First-principles data

Formula & Space group & System & Functional & Remark & Result & observed \\
\hline
Lu4AlNbO10 (lutetium aluminum niobium oxide) & #9 & - & r2SCAN+D3(BJ) & doubtful: it includes the strain energy of another functional's geometry & energy of formation -3.51 eV/atom & - \\
NbRe3 & P4/mmm & - & DFT-PBEsol & - & computed band gap 0.00 eV & - \\
MoAl3 intermetallic & #139 & - & DFT-PBE & - & volume 15.2 Å³/atom & MoAl3 (Cm): volume = 15.11 Å³/atom (diffraction) \\
CuNiSn2 & P-3m1 & - & DFT-PBE & - & volume 18.3 Å³/atom & - \\
GaAlAs2 (gallium aluminum arsenide) & #8 & +1.6% biaxial strain in the (100) plane, other dimensions held & PET-MAD-S 1.6 (machine-learned potential) & - & energy relative to the unstrained cell 6.097 meV/atom; mean in-plane stress, positive in tension 2.572 GPa & - \\
MgZn2S2Se & #44 & - & HSE06@PBE & - & computed band gap 3.18 eV & - \\
K2LiVS4 (potassium lithium vanadium sulfide) & #70 & -2% biaxial strain in the (001) plane & DFT-PBEsol & - & lattice constant a 5.648 Å; lattice constant b 12.34 Å; lattice constant c 22.25 Å; density 2.265 g/cm³; mean distance to the nearest neighbour 2.448 Å; shortest distance from V to its first shell of neighbours 2.146 Å & - \\
Mg3FeF8 & Cmmm & +1.8% shear strain between [010] and [100] & DFT (LDA) & - & net moment 0.33 μB/atom & - \\
CuZnAs (copper zinc arsenide) & #216 & - & SevenNet-l3i5 (machine-learned potential) & - & lowest optical phonon at the zone centre (negative if imaginary) 76.30 cm⁻¹ & - \\
AuLi3 intermetallic & #221 & - & DFT-r2SCAN & - & volume 15.4 Å³/atom & AuLi3 (Fm-3m): volume = 15.64 Å³/atom (diffraction) \\
Si3GeSSe7 & - & two-dimensional (2D) nanosheet & DFT-PBEsol & - & density of states within about 0.2 eV of the Fermi level 0.140 states/eV per atom & - \\
BaSrTi2O6 & P4/mmm & -2.4% biaxial strain in the (100) plane & DFT-PBE & - & energy relative to the unstrained cell 16.38 meV/atom; mean in-plane stress, positive in tension -8.802 GPa & - \\
HfPdSe4 (hafnium palladium selenide) & #10 & - & vdW-DF & - & volume 26.5 Å³/atom & - \\
Cs2MnAs2O7 & #9 & - & PBE+U & - & volume 22.7 Å³/atom & - \\
HfIr2TiO8 (hafnium iridium titanium oxide) & #6 & at 8 GPa & DFT-r2SCAN & - & volume 10.8 Å³/atom & - \\
Sr2Mn3F10 (strontium manganese fluoride) & #12 & - & PBE+U & - & largest spin moment on one atom 4.670 μB & - \\